Within DFT (r2SCAN), rhombohedral LiSr3OsO6 [R-3c, no. 167] is found to have a cell volume per atom of 13.7 Å³/atom. tetragonal AlGeTaO6 [P4_2nm, no. 102] was studied in r²SCAN+U, where its cell volume per atom equals 10.0 Å³/atom. orthorhombic hafnium monoboride [Cmcm, no. 63] was studied in DFT (r2SCAN), where its cell volume per atom equals 12.9 Å³/atom. trigonal Cu2NiWS5 [P3, no. 143] was studied in r²SCAN+rVV10, where its cell volume per atom equals 17.1 Å³/atom. Within DFT (r2SCAN), ilmenite-type calcium metaplumbate is found to have a cell volume per atom of 14.5 Å³/atom. triclinic Na2MoO3(O2) [P1, no. 1] (NM calculation) was studied in r²SCAN+rVV10, where its cell volume per atom equals 12.5 Å³/atom. triclinic BaBe5P4 [P-1, no. 2] was studied in DFT (r2SCAN), where its cell volume per atom equals 15.6 Å³/atom. Within DFT (PBEsol), tetragonal CoBe3O [P-4m2, no. 115] is found to have a cell volume per atom of 7.8 Å³/atom. BaLaTc2O5N [P4/mmm] was studied in hybrid DFT (HSE06), where its cell volume per atom equals 12.8 Å³/atom. Experimentally, Pr2Co2Al (C2/c) has a volume of 20.27 Å³/atom (diffraction). Within DFT (r2SCAN), monoclinic Pr2Co2Al [C2/c, no. 15] is found to have a cell volume per atom of 20.7 Å³/atom. Within DFT (r2SCAN), triclinic Na9Li4Fe3Zr3Ti5O27 [P1, no. 1] is found to have a cell volume per atom of 11.2 Å³/atom. Within DFT (r2SCAN), monoclinic VGaSi2 [C2, no. 5] is found to have a cell volume per atom of 14.4 Å³/atom.